First-principles data

PbFCl-type SrBrF was studied in PBE, where its formation energy equals -3.07 eV per atom. Within PBEsol, SrN [C2/m] is found to have a largest atomic moment of 0.11 μB, a magnetisation of 0.06 T, a size of the spin polarisation at Fermi level of 8 % and a lead of parallel spins over the best other order of 6 meV per magnetic atom. tetragonal ZrCuGe₂ [P4/nmm, #129] was studied in r2SCAN, where its bulk modulus equals 126 GPa. orthorhombic FeRuIr [Amm2, #38] was studied in r2SCAN, where its volume equals 13.3 Å³ per atom. RbFeO2 [Ima2] was studied in r2SCAN+U+rVV10, where its volume equals 16.7 Å³ per atom. Experimentally, RbFeO2 (Pbca) has a volume of 16.86 Å³/atom (298 K, diffraction). cubic CoSiF₈ [P4̄3m, #215] was studied in r2SCAN+U, where its theoretical band gap equals 2.75 eV. Within a learned potential, on a structure that the potential relaxed and DFT didn't, RbKFePO5 [P21/m] is found to have a volume by a learned potential, on a structure that it relaxed and DFT didn't of 18.03 Å³ per atom, a formation energy by a learned potential, on a structure that it relaxed and DFT didn't of -2.296 eV per atom and an energy above rivals by a learned potential, on a structure that it relaxed and DFT didn't of 27 meV per atom. Within r2SCAN+rVV10, rhombohedral Pb₂Ge₅O₁₂ [R3̄, #148] is found to have a shear modulus of 26.3 GPa and a Young's modulus of 67.5 GPa. orthorhombic Ta₃Ru₂Rh [Pmma, #51] was studied in r2SCAN, where its magnetic moment equals 0.00 μB per atom. Within HSE06, rhombohedral YAc₂GaO₆ [R3̄, #148] is found to have a volume of 14.0 Å³ per atom. orthorhombic YMnNi [Pnma, #62] was studied in r2SCAN, where its formation energy equals -0.27 eV per atom. trigonal Zr₁₅O₂ [P3̄, #147] was studied in r2SCAN, where its density equals 6.52 g/cm³, its energy above competing phases equals 49 meV/atom, its cohesive energy equals 6.03 eV/atom and its states at Fermi level equals 1.03 per eV per atom. CdSi4P4Cl2 [P-3m1] was studied in r2SCAN, where its magnetic moment equals 0.00 μB per atom. Within HSE06, orthorhombic RbNaTiO₃ [Cmcm, #63] is found to have a theoretical least direct gap of 5.40 eV. Within r2SCANh, orthorhombic BiTaO₄ is found to have a formation energy of -2.42 eV per atom. hexagonal Th₃Si₅ [P6̄2m, #189] was studied in PBE, where its volume equals 21.6 Å³ per atom. tetragonal CoRuP [P4/nmm, #129] was studied in r2SCAN, where its magnetic moment equals 0.62 μB per atom. Within PBE, orthorhombic UFeSi [Pnma, #62] is found to have a largest atomic moment of 1.11 μB, a magnetisation of 0.27 T, a size of the spin polarisation at Fermi level of 45 % and a lead of parallel spins over the best other order of 20 meV per magnetic atom. Within r2SCAN+rVV10, orthorhombic EuPO₂N [Cmc2₁, #36] is found to have a density of 5.66 g/cm³, an energy above competing phases of 36 meV/atom and a cohesive energy of 5.68 eV/atom. Within HSE06, LiCuNbBr7 [C2/m] is found to have a theoretical band gap of 1.14 eV. tetragonal ZrGa₃Al [P4/mmm, #123] was studied in PBE, where its magnetic moment equals 0.00 μB per atom. monoclinic Cs₃GdBr₂Cl₄ [C2/c, #15] was studied in PBE, where its theoretical band gap equals 2.60 eV. SrCrHO2 [P42/mmc] was studied in r2SCAN+rVV10, where its magnetic moment equals 0.00 μB per atom. cubic CsRbPbI₆ [F4̄3m, #216] was studied in r2SCAN+rVV10, where its volume equals 43.9 Å³ per atom.